Calculated properties

r2SCAN meta-GGA predicts that orthorhombic CaInBr₃ (Cmcm, orthorhombic) has a calculated direct band gap of 3.700 eV.
mBEEF gives the neutral Pt vacancy (VPt) (site 4 of 4) in tetragonal HfMn₂Pt₉ (P4/mmm, tetragonal) (24-site supercell) a density of states N(E) averaged over approximately EF ± 0.4 eV of 0.649 states/eV per atom, an electron spin polarization in an energy window around EF of 19.05 %, a cell spin magnetic moment of 17.63 Bohr magnetons and a largest on-site spin moment of 4.179 Bohr magnetons.
r2SCAN meta-GGA gives neutral C in an interstitial position (Cᵢ) in monoclinic Ag₂In₆Sn (Cm, monoclinic) (27-site supercell) a max. displacement of host atoms of 0.500 Å.
r2SCAN+SOC predicts that orthorhombic Ca₂LaIr (Pnma, orthorhombic) has a volume per atom of 30.7 Å³/atom.
r2SCAN+rVV10 predicts that the neutral As vacancy (VAs) (site 3 of 4) in rhombohedral Ga₄Al₃P₃As₄ (R3m, rhombohedral) (42-site supercell) has a calculated largest Eg near the Fermi energy of 0.389 eV and a calculated gap between the highest occupied and lowest unoccupied levels of 0.000 eV.
DFT (PBEsol) gives orthorhombic HfSi₂C₃ (Imm2, orthorhombic) an average electron effective mass of 0.31 mₑ.
rVV10 predicts that P incorporated on the Se sublattice (PSe) (site 3 of 4) in triclinic TaMo₃S₄Se₄ (P1, triclinic) (site fraction 1/8) has a substitution energy of 1.14 eV.
vdW-DF3-opt2 predicts that the (101) surface of WPtAu (P4/nmm) (8.1 Å film) has a work function of 5.35 eV.
r2SCAN meta-GGA gives orthorhombic Ti₂VSi₃ (Amm2, orthorhombic) a volume per atom of 13.9 Å³/atom.
PBEsol+U gives Pb incorporated on the Mn sublattice (PbMn) in tetragonal Rb₂MnF₅ (P4/mmm, tetragonal) (site fraction 1/4) a cell spin magnetic moment of 3 Bohr magnetons and a largest on-site spin moment of 3.682 Bohr magnetons.
HSE06 hybrid DFT gives a (100)-oriented surface of orthorhombic yttrium orthotantalate (Pmn2₁, orthorhombic) (3.5 Å thin film) a calculated direct band gap of 5.304 eV. Experimentally, bulk YTaO4 (C2/c) has a band gap of 5.0 eV (transmittance).
r2SCAN+SOC gives a (100)-oriented surface of monoclinic Ag₂In₃Sn₂ (C2/m, monoclinic) (8.3 Å thin film) a calculated VBM–CBM gap of 0.00 eV.
DFT (PBEsol) gives tetragonal Ti₃AuAl₂ (P4/mmm, tetragonal) (remark: without LO-TO splitting) a highest Γ-point phonon frequency of 321 cm-1.
N12 predicts that a (0001)-oriented surface of rhombohedral Ti₃Mo₂ (R-3m, rhombohedral) (13.7 Å thin film) (remark: doubtful: it includes the strain energy of another functional's geometry) has a surface formation energy of 2.52 J/m^2.
DFT (PBEsol) gives a (001)-oriented surface of orthorhombic HfMoGe (Pnma, orthorhombic) (4.1 Å thin film) a work function of 4.46 eV.
PET-OMAD-S (machine-learned potential) predicts that Ge13Si (R3) has a ΔHf of 0.00 eV atom⁻¹.
r2SCAN meta-GGA gives the neutral Pd vacancy (VPd) (12-fold site) in trigonal Pd₆Sb₂P (P31m, trigonal) (27-site supercell) a mean outward displacement of first-shell atoms from the defect site of -0.049 Å and a max. displacement of host atoms of 0.199 Å.
WC predicts that the neutral La vacancy (VLa) in tetragonal LaFeSi₃ (I4mm, tetragonal) (pure-element reservoirs, 25-atom supercell) (remark: doubtful: it includes the strain energy of another functional's geometry) has a formation energy E_f of 5.07 eV.
HSE06 hybrid DFT predicts that Be incorporated on the Al sublattice (BeAl) (site 1 of 2) in orthorhombic ordered Ga₀.₂₅Al₀.₇₅As (Pmm2, orthorhombic) (site fraction 1/12) has a calculated largest Eg near the Fermi energy of 1.964 eV and a calculated gap between the highest occupied and lowest unoccupied levels of 0.000 eV. Measurements on undoped Ga0.25Al0.75As (alloy, F-43m) find a band gap of 2.0 eV (300 K, indirect, Schottky barrier photoresponse).
TM gives orthorhombic Au₄MgIn₇ (Amm2, orthorhombic) (middle pair) (remark: doubtful: it includes the strain energy of another functional's geometry) a pair association energy (negative favors association) of 0.039 eV.
HSE06 hybrid DFT gives monoclinic La₄SnPTe₂ (P2/m, monoclinic) a density of states N(E) averaged over approximately EF ± 0.4 eV of 0.287 states/eV per atom.
r2SCAN meta-GGA gives Au substituting for In in AgInTe2 (I-42d) (1 in 8) an a of 6.455 Å, a length of lattice vector c of 12.89 Å, an average nearest-neighbor distance at the 4-coordinate dopant site of 2.716 Å and a change in cell volume per atom of -1.531 %.
DD-RSH-CAM predicts that Mg2SnGeN4 (Pmn21) has a calculated largest Eg near the Fermi energy of 3.312 eV and a calculated gap between the highest occupied and lowest unoccupied levels of 3.312 eV.
HSE06 hybrid DFT predicts that AgAlSe2 (R-3m) has a calculated largest Eg near the Fermi energy of 1.802 eV and a calculated gap between the highest occupied and lowest unoccupied levels of 1.802 eV. Measurements on AgAlSe2 (I-42d) find a band gap of 2.55 eV.